Computed values

Calculations on NaN3 in C2/m (at 4.5 GPa) with rev-vdW-DF2 yield a calculated energy gap of 4.23 eV.
Calculations on cubic ZnCd3Te4 in P-43m (uniaxial strain ε = -2.4% along [110]) with GGA-PBE yield a volume per atom of 34.6 Å3/atom.
Calculations on rhombohedral Cd5S3Se2 in R3m with PBE+D4 yield a volume per atom of 26.7 Å3/atom.
With r2SCAN+rVV10, we obtain for orthorhombic WMo2ReSe8 in Pmm2 a calculated energy gap of 0.00 eV.
Calculations on rhombohedral AlGaMgO4 in R3m with vdW-DF-C09 yield a hole effective mass m_h* harmonically averaged over directions of 0.977 m0.
Calculations on orthorhombic MoPtNiAl3 in Amm2 (uniaxial strain ε = -1.2% along [100]) with LDA yield a density of electronic states g(E) within roughly 0.2 eV on either side of the Fermi level of 0.694 states/eV per atom.
Calculations on trigonal Hf2Zr3TiN6 in P3m1 (-1.2% (0001) biaxial strain) with GGA-PBEsol yield a lattice strain perpendicular to the (0001) planes of 1.036 %.
With PBE+D3(BJ), we obtain for rhombohedral Al2NP in R3m (+1.5% (0001) biaxial strain) an E_strained − E_unstrained of 4.679 meV atom⁻¹ and a mean biaxial stress (tension positive) of 3.363 GPa.
With SevenNet-0 (machine-learned potential), we obtain for tetragonal CoNiAl2 in P4/mmm a volume per atom of 11.8 Å3/atom.
With r²SCAN, we obtain for trigonal In3As2Sb in P3m1 (uniaxial strain ε = +1.5% along [11-20]) a volume per atom of 30.9 Å3/atom.
Calculations on trigonal TaSn2S5Se in P3m1 with r2SCAN+D3(BJ) yield a calculated energy gap of 0.00 eV.
Calculations on tetragonal Al2GaBAs4 in P-42m with MACE-MPA-0 (machine-learned potential) yield a volume per atom of 21.0 Å3/atom.
Calculations on alpha-NaS (-3% axial strain along [1-100] at fixed cross-section) with GGA-PBE yield an average nearest-neighbor distance ⟨d_NN⟩ of 2.507 Å, a shortest Na–X distance (X in the first shell) of 2.819 Å and a longest center-to-vertex distance in the Na coordination polyhedron of 2.939 Å.
Calculations on Y2CdSe4 in P3m1 (at 0.5 GPa) with SevenNet-0 (machine-learned potential) (remark: without LO-TO splitting) yield a maximum zone-center phonon frequency (no LO-TO splitting) of 274 cm⁻¹.
Calculations on orthorhombic TaNbN2 in Imm2 with LDA yield an E_f of -1.55 eV/atom.
With SevenNet-0 (machine-learned potential), we obtain for orthorhombic Fe2PtCo in Cmmm a lowest q = 0 optical phonon frequency ν_opt (minus sign if imaginary) of -56.15 cm⁻¹.
Calculations on rhombohedral In in R-3m with r²SCAN (remark: doubtful: the k-mesh, or the interpolation on it, may be too coarse) yield a maximum phonon frequency at Γ (simulation cell) of 135.9 cm⁻¹.
With PET-OMat-S (machine-learned potential), we obtain for orthorhombic InLi3Se2 in Cmme an E_f of -0.71 eV/atom.
Calculations on Ba2TiTaO6 in P4/mmm (+1% biaxial strain in the (001) plane) with MACE-MPA-0 (machine-learned potential) yield a volume per atom of 14.0 Å3/atom.
With GGA-PBEsol, we obtain for Ti3NiSi4 in Pm (-1.5% uniaxial strain along [001]) a density of electronic states g(E) within roughly 0.2 eV on either side of the Fermi level of 0.515 states/eV per atom.
Calculations on hexagonal Ta2VN3 in P-62m with MACE-MPA-0 (machine-learned potential) yield a lowest q = 0 optical phonon frequency ν_opt (minus sign if imaginary) of 69.76 cm⁻¹.
With PET-OMAD-S (machine-learned potential), we obtain for Mo3InTe3 in P63/m (+2% uniaxial strain along [11-20]) a volume per atom of 24.9 Å3/atom.
With PET-OMat-S (machine-learned potential), we obtain for α-Zn3P2 a volume per atom of 18.8 Å3/atom. As measured, it has a volume of 18.59 Å³/atom (diffraction).
With PBEsol0, we obtain for tetragonal SrPbTi2O6 in I4mm a calculated energy gap of 3.98 eV. As measured, Pb0.5Sr0.5TiO3 (alloy) has an optical gap of 3.55 eV (film).
Calculations on a sheet of InI with GGA-PBE yield a valence band maximum below the vacuum level of 4.88 eV.
Calculations on tetragonal IrO2 in P42/mnm (+1% (110) biaxial strain) with LDA yield a density of electronic states g(E) within roughly 0.2 eV on either side of the Fermi level of 0.506 states/eV per atom.
Calculations on triclinic Ga4PAsSb2 in P1 (uniaxial strain ε = +2.25% along [100]) with GGA-PBE yield an E_strained − E_unstrained of 3.522 meV atom⁻¹ and a uniaxial stress (tension positive) of 1.986 GPa.
Calculations on Hg4Sn2S5Te in P3m1 (at 2 GPa) with r²SCAN yield a lattice parameter along the a axis of 4.012 Å, a c-axis lattice parameter of 19.35 Å, a crystal density of 8.176 g/cm3, an average nearest-neighbor distance ⟨d_NN⟩ of 2.786 Å, a shortest Sn–X distance (X in the first shell) of 2.781 Å and a longest center-to-vertex distance in the Sn coordination polyhedron of 2.995 Å.
With GGA-PBEsol, we obtain for orthorhombic BiPO4 in Cmcm a calculated energy gap of 3.78 eV. When BiPO4 (P21/c) is measured, the optical gap is 3.8 eV (from a Tauc plot for an indirect gap, at an unstated temperature, by diffuse reflectance, on a powder).
Calculations on trigonal AuNiSn2 in P-31m with MACE-MPA-0 (machine-learned potential) yield an elastic constant C44 of 31.83 GPa, a ν_H of 0.349, a longitudinal wave speed c_L in a polycrystal of 3.556 km/s, an aggregate shear-wave velocity V_S of 1.712 km/s and a Debye temperature from elastic wave velocities of 208.7 K.
Calculations on trigonal In5BN4P2 in P3m1 (-1% (0001) biaxial strain) with SevenNet-0+D3(BJ) (machine-learned potential) yield an E_strained − E_unstrained of 1.389 meV atom⁻¹ and a mean biaxial stress (tension positive) of -1.334 GPa.
Calculations on tetragonal KCoF3 in P4/mmm (pressurized to 3 GPa) with LDA yield a density of electronic states g(E) within roughly 0.4 eV on either side of the Fermi level of 0.709 states/eV per atom and a largest local magnetic moment (spin contribution) of 2.558 μ_B. In the lab, KCoF3 (P4/mmm) at ambient pressure shows an ordered moment of 3.33 μB (powder, for Co, neutron diffraction).